InAu₅Sb (space group P4/mmm) | WC | V/N 20.2 A^3/atom
ordered Mg₀.₆Zn₀.₄O (space group C2/m), -0.75% biaxial strain in the (010) plane | MACE-MPA-0 (machine-learned potential) | V/N 9.8 A^3/atom
Y₂Ga₂BN₅ (space group Imm2) | PBEsol | V/N 12.4 A^3/atom
AlTlCu₂Se₂S₂ (space group P1) | r2SCAN+SOC | V/N 21.8 A^3/atom
Sn₅PbSe₆ (space group C2/m) | HSE06 | V/N 27.4 A^3/atom
AlGa₂P₂As (space group Cm) | PET-OMAD-S (machine-learned potential) | V/N 21.0 A^3/atom
B2 GaCo | HSE06 | V/N 11.5 A^3/atom; vs measured: volume = 11.98 Å³/atom (diffraction)
calcium cyanamide (space group P6₃/mmc) | PBEsol | V/N 14.3 A^3/atom; vs measured: CaCN2 (R-3m): volume = 14.54 Å³/atom (diffraction)